Simulation summary

[r²SCAN] Al6N2P3As in P3m1: average volume per atom = 17 Å^3/atom
[r²SCAN] rhombohedral Nb4W2CoNi in R-3m: average volume per atom = 16 Å^3/atom
[SCAN+rVV10] cubic Fr2PdF6 in Fm-3m: average volume per atom = 21 Å^3/atom
[PBEsol] Mg2Zn2CdSe4Te in Cm, Cm order with 47% unlike pairs: average volume per atom = 26 Å^3/atom
[rev-vdW-DF2] orthorhombic CuGeO3: average volume per atom = 12 Å^3/atom; vs expt.: volume 11.98 Å³/atom (diffraction)
[PBEsol] rhombohedral Fe3AlN4 in R3m, biaxial ε_∥ = +1.2%, (0001) plane: average volume per atom = 10 Å^3/atom
[r2SCAN+D3(BJ)] CIN in Pmmn (remark: doubtful: it relaxed to a cell whose proportions differ from the given one's by over 8%): average volume per atom = 26 Å^3/atom
[r2SCAN+D3(BJ)] trigonal LaSnTe3 in P-31m: average volume per atom = 39 Å^3/atom
[MACE-MPA-0 (machine-learned potential)] tetragonal IrCo2Ni2 in P4/n: average volume per atom = 12 Å^3/atom
[r²SCAN] rhombohedral Ni3Te4 in R-3m: average volume per atom = 21 Å^3/atom
[PET-OMat-S (machine-learned potential)] tetragonal Ru4CoAu4 in I4/mmm, biaxial ε_∥ = -2.4%, (100) plane: average volume per atom = 15 Å^3/atom
[PET-MAD-S 1.6+D3(BJ) (machine-learned potential)] triclinic C22H4F8O2 in P-1, pressurized to 6 GPa: average volume per atom = 9 Å^3/atom; vs expt.: C22H4F8O2 (P-1) at ambient pressure: volume 11.08 Å³/atom (296 K, diffraction)
[PBEsol] Zr3NiLiCuAl3 in P-62c, at 12 GPa: average volume per atom = 15 Å^3/atom
[MACE-MPA-0 (machine-learned potential)] monoclinic LiCu2TaSeS3 in Cm: average volume per atom = 24 Å^3/atom
[PET-OMAD-S (machine-learned potential)] rhombohedral Hg4SrAs2 in R-3m, -0.8% [11-20] uniaxial strain: average volume per atom = 24 Å^3/atom
[PBEsol] CoRuCu16 in C2/m: average volume per atom = 11 Å^3/atom
[PET-OMat-S (machine-learned potential)] monoclinic ScAl2BN4 in P2/m: average volume per atom = 9 Å^3/atom
[rev-vdW-DF2] trigonal Hf2VS2Se4 in P3m1: average volume per atom = 22 Å^3/atom
[rSCAN] hexagonal RbIn2TlSe4 in P-6m2: average volume per atom = 28 Å^3/atom
[rev-vdW-DF2] monoclinic Zr2VS4Te2 in Cm: average volume per atom = 24 Å^3/atom
[r²SCAN] orthorhombic Mg3CoO4 in Cmmm: average volume per atom = 9 Å^3/atom
[r²SCAN] monoclinic Zn2CrO4 in C2/c: average volume per atom = 14 Å^3/atom
[r²SCAN] tetragonal LaW2SiGeC in P4mm: average volume per atom = 17 Å^3/atom
[mBEEF] trigonal In4Al2Sb3As3 in P3m1: average volume per atom = 30 Å^3/atom